First-principles data

HfO₄Zn₂ (No. 227)
functional: r²SCAN+rVV10
atomic volume: 11.5 Å^3/atom

Se₂Sn (No. 205)
functional: r²SCAN+rVV10
atomic volume: 29.1 Å^3/atom
lab value: Se2Sn (P-3m1): volume = 25.74 Å³/atom (diffraction)

BaNi₂Si (No. 59)
functional: HSE06
atomic volume: 19.7 Å^3/atom

ordered PbSe₀.₇₅Te₀.₂₅ (No. 65)
functional: revM06
atomic volume: 31.2 Å^3/atom

Na3Ag2AuF6 (C2/m)
functional: r²SCAN
atomic volume: 14.9 Å^3/atom

NiO₃Zr (No. 148)
functional: PBEsol
atomic volume: 11.1 Å^3/atom

A15 IrMo₃, at 7.5 GPa
functional: BEEF-vdW
atomic volume: 15.2 Å^3/atom

CaI₂ (No. 189)
functional: AM05
atomic volume: 34.0 Å^3/atom

AgLu₂Mg (No. 225)
functional: r²SCAN+SOC
atomic volume: 23.6 Å^3/atom

ordered K₀.₅Li₀.₅F (No. 12)
functional: r²SCAN
atomic volume: 14.2 Å^3/atom

Al₂Co₃Cu (No. 99)
functional: r²SCAN
remark: doubtful
atomic volume: 11.7 Å^3/atom

Li₂Ta₃ (No. 139)
functional: PBEsol
atomic volume: 17.1 Å^3/atom

InN₃ScY (No. 156), -1.5% biaxial strain in the (10-10) plane
functional: r²SCAN
atomic volume: 12.6 Å^3/atom

gamma′-Ni3Al (Pm-3m), +1.2% biaxial strain in the (110) plane
functional: r²SCAN
atomic volume: 11.1 Å^3/atom

PtTa (No. 51), +1% uniaxial strain along [001]
functional: MACE-MPA-0 (machine-learned potential)
atomic volume: 16.5 Å^3/atom

BiCuIn₂Sn (No. 156)
functional: optB88-vdW
atomic volume: 27.6 Å^3/atom

CsRb3K2As2 (P3m1), +2% uniaxial strain along [0001]
functional: SevenNet-0 (machine-learned potential)
atomic volume: 44.0 Å^3/atom

hexagonal CdTe, +1% biaxial strain in the (11-20) plane
functional: r²SCANh+SOC
atomic volume: 35.4 Å^3/atom
lab value: unstrained CdTe (F-43m): volume = 34.01 Å³/atom (diffraction)

AgBaGa₃ (No. 107)
functional: PBEsol
atomic volume: 22.2 Å^3/atom

ScAgTe2 (P-3m1)
functional: PET-OMAD-S+D3(BJ) (machine-learned potential)
atomic volume: 23.9 Å^3/atom

C₃SiTaV (No. 156)
functional: HSE06
atomic volume: 11.8 Å^3/atom

Zr2AgZn6 (P6/mmm)
functional: r²SCAN
atomic volume: 16.5 Å^3/atom

GeScSe₃ (No. 36), +1% biaxial strain in the (010) plane
functional: r²SCAN+rVV10
atomic volume: 24.2 Å^3/atom

In₄N₂PSb (No. 156)
functional: GAM
atomic volume: 23.6 Å^3/atom